Simulation summary

Q: What does optB86b-vdW give for a (110) film of NiFe (~9 Å thick ({100} of the parent cubic lattice), outermost Fe replaced by Mn)?
A: The computed energy band gap is 0.00 eV.

Task: estimate the GGA-PBEsol result for P incorporated on the C sublattice (P_C) in zinc-blende silicon carbide (3.7% P-doped) (remark: doubtful).
Answer: net magnetic moment of the simulation cell (spin only) 0.006 μB and highest spin magnetic moment among all atomic sites 0.000 μB

Q: What does GGA-PBE give for the B4N2PAs (11-20) surface in P3m1 (4.4-Å-thick slab)?
A: The density of states within about 0.2 eV of the Fermi energy is 0.109 states/eV per atom.

Task: estimate the PET-OMAD-S (machine-learned potential) result for zinc-blende boron phosphide.
Answer: modulus of rigidity (Hill average) 133.5 GPa, Young's modulus E in the Hill approximation 313.0 GPa, C11 299.8 GPa, C12 89.20 GPa and C44 156.4 GPa
As measured, BP (F-43m) has a shear modulus of 136 GPa, a Young's modulus of 324 GPa, a C11 of 354 GPa (single crystal, picosecond interferometry at room temperature), a C12 of 100 GPa (zincblende, 298 K, Brillouin scattering) and a C44 of 160 GPa (293 K).